AuSn (Cmcm), neutral vacant gold site (Va$_\text{Au}$), μ_Au at the Au-rich limit; r2SCAN; formation energy: 0.7 eV
NiV$_{2}$Te$_{2}$O$_{10}$(101) surface (P-1), terminated by a half layer of Te over O, from the bulk band edges; HSE06; electron affinity: 4.4 eV
Ag2HgSnTe2S2 (C2); r²SCAN+rVV10 with HSE06 band edges; p type limit above valence band: 0.18 eV; n type limit below conduction band: -0.09 eV
α-La$_{2}$S$_{3}$, substitutional samarium impurity at the lanthanum site (Sm$_\text{La}$), Wyckoff position 4c at (0.26, 0.25, 0.96), growth conditions giving the defect its lowest formation energy; r²SCAN+rVV10 with HSE06 band edges; formation energy with Fermi level at valence band top (charge +2): 0.32 eV; formation energy with Fermi level at valence band top (charge +1): -0.07 eV; formation energy with Fermi level at valence band top (charge 0): 0.07 eV
Ca$_{2}$Fe$_{2}$Ge$_{2}$C(20-1) surface (C2/m), terminated by Ge over Fe; r2SCAN; surface energy: 1.4 J/m²
NbO2 (C2/m), (001) surface, ending in O over Nb; r2SCAN; work function: 5.2 eV
CuMg$_{2}$GaS$_{4}$(001) surface (I-42m), terminated by a half layer of CuGa over 2 S, from the bulk band edges; r2SCAN; electron affinity: 3.6 eV
C17H17O5P (P21), self-trapped electron; r²SCAN+rVV10; trapping energy: 0.28 eV; level below conduction band: 0.61 eV; distortion energy: 0.33 eV; hopping barrier: 0.05 eV
TiV$_{3}$O$_{8}$(010) surface (Cm), terminated by TiV$_{3}$O$_{8}$ over TiV$_{3}$O$_{8}$; r2SCAN; outer atoms move out from slab middle (Ti): -0.06 Å
SrCa3O4 (Pm-3m), Sr vacancy; HSE06 (remark: further charges may be stable); transition level above valence band (+2/0): 0.43 eV; transition level below conduction band (+2/0): 4.60 eV; transition level above valence band (0/-1): 0.83 eV; transition level below conduction band (0/-1): 4.20 eV; transition level above valence band (-1/-2): 1.07 eV; transition level below conduction band (-1/-2): 3.96 eV
Mg$_{2}$CdS$_{3}$ (Fdd2), magnesium antisite on the cadmium site (Mg$_\text{Cd}$), growth conditions giving the lowest defect formation energy; r²SCAN with HSE06 band edges; formation energy with Fermi level in mid gap: 0.03 eV
ZrMn$_{6}$GaSn$_{5}$(0001) surface (P-6m2), terminated by 2 Sn over Sn and, on the other side, terminated by Sn over 3 Mn; r2SCAN; mean surface energy: 0.76 J/m²; mean tensile surface stress averaged over directions: 1.4 N/m
CaHAsO4·H2O (Pbcn), H vacancy, site 8d at 0.19 0.24 0.31; HSE06; transition level above valence band (+1/0): 1.81 eV; transition level below conduction band (+1/0): 4.47 eV; transition level above valence band (0/-1): 2.01 eV; transition level below conduction band (0/-1): 4.26 eV
HoMn$_{2}$Ge$_{2}$(103) surface (I4/mmm), terminated by Mn over Ge; r2SCAN; work function: 4.0 eV
Ca2Ti3O8 (C2/m), interstitial H; DD-RSH-CAM (remark: further charges may be stable); transition level above valence band (+1/0): 4.47 eV; transition level below conduction band (+1/0): 1.38 eV
KCuO$_{2}$(100) surface (Cmcm), terminated by KCuO$_{2}$ over KCuO$_{2}$, from the bulk band edges; r2SCAN; ionization energy: 4.5 eV
aragonite CaCO$_{3}$ (Pnma), interstitial hydrogen (H$_\text{i}$), growth conditions giving the lowest defect formation energy; r²SCAN with HSE06 band edges; formation energy with Fermi level in mid gap: 1.74 eV
Ho2Ni2Pb (Cmmm), (010) surface, ending in half a plane of Pb over Ho; r2SCAN; surface energy: 1.1 J/m²
Li$_{2}$Mg$_{2}$(SO$_{4}$)$_{3}$ (Pbcn), substitutional copper impurity at the magnesium site (Cu$_\text{Mg}$); r²SCAN with HSE06 band edges; transition level above valence band (+1/0): 0.93 eV; transition level below conduction band (+1/0): 6.84 eV; transition level above valence band (0/-1): 3.89 eV; transition level below conduction band (0/-1): 3.88 eV; transition level above valence band (-2/-3): 6.52 eV; transition level below conduction band (-2/-3): 1.25 eV
half-Heusler TmPtSb, substitutional germanium impurity at the antimony site (Ge$_\text{Sb}$); r²SCAN with HSE06 band edges (remark: 4f levels left out); transition level above valence band (0/-1): 0.01 eV; transition level below conduction band (0/-1): 0.60 eV
Rb$_{2}$Te$_{3}$ (Pnma), vacant tellurium site (Va$_\text{Te}$), Wyckoff position 4c at (0.24, 0.25, 0.78), growth conditions giving the defect its lowest formation energy; r²SCAN+rVV10 with HSE06 band edges (remark: further charges may be stable); formation energy with Fermi level in mid gap: 0.71 eV
BaV$_{8}$O$_{21}$ (P-1), vacant barium site (Va$_\text{Ba}$), growth conditions giving the lowest defect formation energy; r²SCAN with HSE06 band edges (remark: further charges may be stable); formation energy with Fermi level at valence band top (charge +2): 1.34 eV; formation energy with Fermi level at valence band top (charge +1): 2.73 eV; formation energy with Fermi level at valence band top (charge 0): 4.13 eV; formation energy with Fermi level at valence band top (charge -2): 6.37 eV
ZrSi2-type HfSi$_{2}$, Hf–Si exchange defect, charge: 0; r2SCAN; energy to exchange two nearby atoms: 3.55 eV
C$_{6}$H$_{8}$BaN$_{6}$O$_{8}$ (P-1); r²SCAN+rVV10; nearest neighbours (O–H): 0.97 Å; nearest neighbours (N–H): 1.03 Å; nearest neighbours (C–O): 1.24 Å; nearest neighbours (C–N): 1.34 Å; nearest neighbours (Ba–O): 2.72 Å
ZnO (P6$_{3}$mc), native oxygen interstitial (O$_\text{i}$); r²SCAN with HSE06 band edges; unpaired electrons (charge +1): 1; unpaired electrons (charge 0): 0.00
BaLu2O4 (Pnma), (100) surface, ending in half a plane of Ba over O, from the bulk band edges; HSE06; ionization energy: 3.8 eV
CeCuSb$_{2}$(100) surface (P4/nmm), terminated by CeCuSb$_{2}$ over CeCuSb$_{2}$; r2SCAN; work function: 4.0 eV
CaMgOS(120) surface (Pca2$_{1}$), terminated by CaS over MgO; r2SCAN; outer atoms move out from slab middle (Ca): -0.13 Å; outer atoms move out from slab middle (S): 0.03 Å
ordered ZnSe$_{0.25}$S$_{0.75}$ (P-43m), selenium antisite on the zinc site (Se$_\text{Zn}$); r²SCAN with HSE06 band edges; unpaired electrons (charge +2): 0.00; unpaired electrons (charge +1): 1; unpaired electrons (charge 0): 0.00; unpaired electrons (charge -1): 1; unpaired electrons (charge -2): 0.00
α-GeS; r²SCAN+rVV10; calculated least direct gap: 1.29 eV; vs experiment: smallest direct gap 1.6 eV (single crystal, room-temperature absorption)
Li$_{6}$Nb$_{2}$O$_{7}$ (P-1), vacant lithium site (Va$_\text{Li}$), Wyckoff 2i, at 0.26 0.12 0.15 in direct coordinates; r²SCAN with HSE06 band edges (remark: further charges may be stable; By its imaginary polar vibration the perfect crystal would distort at 0 K, and these numbers are for the undistorted form); transition level above valence band (+3/+2): 0.54 eV; transition level below conduction band (+3/+2): 0.75 eV; transition level above valence band (+2/+1): 0.61 eV; transition level below conduction band (+2/+1): 0.68 eV; transition level above valence band (+1/-1): 0.81 eV; transition level below conduction band (+1/-1): 0.47 eV
B1 PbTe, substitutional bismuth impurity at the lead site (Bi$_\text{Pb}$), growth conditions giving the lowest defect formation energy; r²SCAN+rVV10 with HSE06 band edges; formation energy with Fermi level at valence band top (charge +1): -0.43 eV; formation energy with Fermi level at valence band top (charge 0): 0.72 eV